Simulation summary

formula, space group, system, theory, result, experiment
Sn2SSe3, P-3m1, +2% uniaxial strain along [1-100], PBE+D3(BJ), length of lattice vector a 3.851 Å; c-axis lattice parameter 23.59 Å; mass per unit volume 5.617 g/cm3; nearest-neighbor distance averaged over all atoms 2.686 Å; shortest Se–neighbor distance in the first coordination shell 2.715 Å; longest Se–X distance (X = first-shell neighbor) 2.744 Å, -
Sc6InN7, C2/m, -, PBE, length of lattice vector a 10.16 Å; lattice constant b 4.534 Å; c-axis lattice parameter 7.182 Å; mass per unit volume 4.893 g/cm3; nearest-neighbor distance averaged over all atoms 2.213 Å; lattice angle β of the conventional cell 98.10 °, -
Mo2Ru5Co, Amm2, -1% biaxial strain in the (010) plane, PBE, length of lattice vector a 4.264 Å; lattice constant b 5.490 Å; c-axis lattice parameter 9.331 Å; mass per unit volume 11.50 g/cm3; nearest-neighbor distance averaged over all atoms 2.636 Å; shortest Ru–neighbor distance in the first coordination shell 2.620 Å, -
K2NaAlF6, Fm-3m, +1% biaxial strain in the (111) plane, PBEsol, length of lattice vector a 8.156 Å; mass per unit volume 2.965 g/cm3; nearest-neighbor distance averaged over all atoms 2.073 Å; shortest Na–neighbor distance in the first coordination shell 2.256 Å; longest Na–X distance (X = first-shell neighbor) 2.256 Å; lattice strain perpendicular to the (111) planes -0.707 %, "unstrained K2NaAlF6 (cubic Fm3m elpasolite, Fm-3m): a = 8.119 Å (X-ray diffraction); unstrained K2NaAlF6 (elpasolite, Fm-3m): density = 2.99 g/cm³ (measured specific gravity)"
Hf2Zr7Co2As4, P4/mbm, -, PBE, length of lattice vector a 12.32 Å; c-axis lattice parameter 3.709 Å, -
SnGeSi, P-3m1, -1.5% uniaxial strain along [11-20], PBEsol, length of lattice vector a 4.151 Å; c-axis lattice parameter 10.25 Å; mass per unit volume 4.813 g/cm3; nearest-neighbor distance averaged over all atoms 2.462 Å; shortest Sn–neighbor distance in the first coordination shell 2.578 Å; longest Sn–X distance (X = first-shell neighbor) 2.804 Å, -
ScGaN2, C2/m, -, PBE, length of lattice vector a 10.32 Å; lattice constant b 3.116 Å; c-axis lattice parameter 5.391 Å; mass per unit volume 5.536 g/cm3; nearest-neighbor distance averaged over all atoms 2.153 Å; lattice angle β of the conventional cell 98.89 °, -
DyNi2GeSi, P4/nmm, -, PBE, length of lattice vector a 3.985 Å; c-axis lattice parameter 9.680 Å, -
LiNbO3-type MnSnO3, -, -1.5% biaxial strain in the (0001) plane, PBEsol, length of lattice vector a 5.287 Å; c-axis lattice parameter 14.33 Å; mass per unit volume 6.364 g/cm3; nearest-neighbor distance averaged over all atoms 2.049 Å; shortest Sn–neighbor distance in the first coordination shell 2.051 Å; longest Sn–X distance (X = first-shell neighbor) 2.129 Å, -
ordered Cd0.25Hg0.75Se0.125S0.125Te0.75, R3m, -, PBEsol, length of lattice vector a 9.018 Å; c-axis lattice parameter 22.20 Å; mass per unit volume 7.345 g/cm3; nearest-neighbor distance averaged over all atoms 2.697 Å, -
SrNi3As, P4/nmm, -, PBE, length of lattice vector a 5.781 Å; c-axis lattice parameter 4.974 Å, -
HfZrO4, Pban, -, PBE, length of lattice vector a 5.100 Å; lattice constant b 5.254 Å; c-axis lattice parameter 5.099 Å; mass per unit volume 8.111 g/cm3; nearest-neighbor distance averaged over all atoms 2.062 Å; shortest Zr nearest-neighbor distance 2.087 Å, -
rock-salt PbSe, Fm-3m, -, rev-vdW-DF2, length of lattice vector a 6.169 Å; mass per unit volume 8.096 g/cm3; nearest-neighbor distance averaged over all atoms 3.085 Å; shortest Pb–neighbor distance in the first coordination shell 3.085 Å; longest Pb–X distance (X = first-shell neighbor) 3.085 Å, "a = 6.14 Å (cubic), density = 8.1 g/cm³ (300 K)"
C54-TiSi2, -, -1% biaxial strain in the (001) plane, PBE, length of lattice vector a 4.758 Å; lattice constant b 8.185 Å; c-axis lattice parameter 8.578 Å; mass per unit volume 4.137 g/cm3; nearest-neighbor distance averaged over all atoms 2.538 Å; shortest Si–neighbor distance in the first coordination shell 2.530 Å, "TiSi2 (Fddd): a = 4.8, b = 8.27, c = 8.55 Å (quoted from Rosenkranz and Frommeyer, on the paper's own axes); unstrained TiSi2 (Fddd): density = 4.07 g/cm³"
HfSnS4, P-3m1, -, PBE+D3(BJ), length of lattice vector a 3.636 Å; c-axis lattice parameter 11.59 Å; mass per unit volume 5.321 g/cm3; nearest-neighbor distance averaged over all atoms 2.561 Å; shortest Sn–neighbor distance in the first coordination shell 2.574 Å; longest Sn–X distance (X = first-shell neighbor) 2.574 Å, -
AlB5N3P3, Cm, -2.4% biaxial strain in the (001) plane, PBE+D3(BJ), length of lattice vector a 12.50 Å; lattice constant b 2.858 Å; c-axis lattice parameter 9.055 Å; mass per unit volume 2.616 g/cm3; nearest-neighbor distance averaged over all atoms 1.603 Å; shortest B–neighbor distance in the first coordination shell 1.397 Å, -